1. SnGe3 in P-4m2, uniaxially strained by -1% along [110]: PET-OMat-S (machine-learned potential) atomic volume 26.9 Å^3/atom
2. Sn2SiGeO8 in Pmmm, uniaxially strained by -0.5% along [100]: PET-MAD-S 1.6+D3(BJ) (machine-learned potential) atomic volume 10.3 Å^3/atom
3. fluorite-type Al2Pt: r²SCAN atomic volume 17.1 Å^3/atom; vs experimental value: volume 17.20 Å³/atom (diffraction)
4. MnFe2Pt4Ni5 in Pmmm, uniaxially strained by -1% along [100]: PBEsol atomic volume 12.4 Å^3/atom
5. Ge2Sc2Te5 in R3m, pressurized to 1 GPa: rev-vdW-DF2 atomic volume 27.9 Å^3/atom
6. TiSiC2 in P6_3mc, uniaxially strained by -3% along [0001]: LAK atomic volume 11.7 Å^3/atom
7. PbSi3 in P3m1: vdW-DF-C09 atomic volume 24.8 Å^3/atom
8. LuNaSSe in I4_1md: PET-MAD-S 1.6 (machine-learned potential) atomic volume 22.4 Å^3/atom